Computed values

Calculations on tetragonal ordered Rb₀.₅K₀.₅CaAs in #99 with vdW-DF3-opt2 yield a calculated band gap Eg of 1.18 eV. Calculations on hexagonal PbAl₂O₄ in #182 with HSE06 yield a calculated band gap Eg of 4.42 eV. As measured, N2 (Pa-3) has an optical gap of 8.5 eV (film, 6 K, VUV absorption). Calculations on triclinic N in #2 (at 2 GPa) with DSH yield a calculated band gap Eg of 13.40 eV. Calculations on CaZrO3 in R-3 with DD-RSH-CAM yield a calculated band gap Eg of 8.21 eV. Calculations on tetragonal ordered Sn₀.₇₅Si₀.₂₅ in #115 with EV93 yield a calculated band gap Eg of 0.00 eV. With evGW@r2SCAN, we obtain for rhombohedral CdSiBr₆ in #148 a calculated band gap Eg of 3.30 eV. Calculations on tetragonal CaMgSe₂ in #123 with LDA yield a calculated band gap Eg of 1.22 eV. With PBEsol+D3(BJ), we obtain for KH2N in P21/m a calculated band gap Eg of 2.11 eV.